| compound | symmetry | system | lab value | functional | volume [Å³/atom] |
|---|---|---|---|---|---|
| Au2PbP2 | Cmcm | - | volume 20.64 Å³/atom (diffraction) | r²SCAN | 21.2 |
| rhombohedral Ir3La | R-3m | - | - | PET-OMat-S (machine-learned potential) | 18.8 |
| B2 nickel monoaluminide | - | - | volume 11.96 Å³/atom (diffraction) | r²SCAN | 11.7 |
| hcp rhenium | - | - | volume 14.71 Å³/atom (diffraction) | EAM (force field) | 14.7 |
| hexagonal CrMoN2 | P63/mmc | ε_biax = +1.2% in the (0001) plane | - | GGA-PBEsol | 9.0 |
| CdMn3S4 | P-3m1 | at 1.5 GPa | - | GGA-PBE | 17.4 |
| monoclinic Ge2O8SiSn | Pm | - | - | rigid-ion Morse (force field) | 9.7 |
| rhombohedral Pb5SeTe4 | R-3m | -3% axial strain in the [11-20] direction | - | GFN1-xTB (tight binding) | 29.1 |
| hexagonal protactinium nitride | P63mc | - | - | rev-vdW-DF2 | 18.2 |
| LaSbO4 | Cmc21 | - | - | SevenNet-l3i5 (machine-learned potential) | 14.0 |
| trigonal GaN3Sc2 | P-3m1 | ε_biax = -1% in the (0001) plane | - | PET-OMAD-S (machine-learned potential) | 10.4 |
| monoclinic Ag3AuI4In4N4 | C2 | +1.2% axial strain in the [010] direction | - | GGA-PBEsol | 24.0 |